- ZrTaMnFe in F-43m: r2SCAN calculated band gap 0.00 eV
- I1 Sc1 Te1 in Pmmn: HSE06 calculated band gap 1.40 eV
- Au1 Fr1 Po1 in Pmma: r2SCAN+rVV10 calculated band gap 1.23 eV
- Co1 Na1 Se3 V1 in P21/m: HSE06 calculated band gap 0.50 eV
- LaMo6Se8 in R-3: HSE06 calculated band gap 0.00 eV [experiment: band gap = 0 eV (Chevrel phase, a metal, no gap)]
- Na4OIBr in I4mm: r2SCAN calculated band gap 2.84 eV
- K1 N2 Ta1 in I-42d: HSE06 calculated band gap 3.68 eV [experiment: K1 N2 Ta1 (Pbca): band gap = 2.5 eV (powder, diffuse reflectance)]
- F5 Na1 O1 Rb2 Sn1 in I4mm: HSE06 calculated band gap 4.62 eV
- C12H14O10 in P-1: HSE06 calculated band gap 4.17 eV
- In1 S1 Sb1 Sn1 in R3m: HSE06 calculated band gap 0.29 eV
- As2 Ca1 Fe1 Pd1 in I-4m2: HSE06 calculated band gap 0.00 eV
- C22H10Br2F4 in P-1: HSE06 calculated band gap 3.19 eV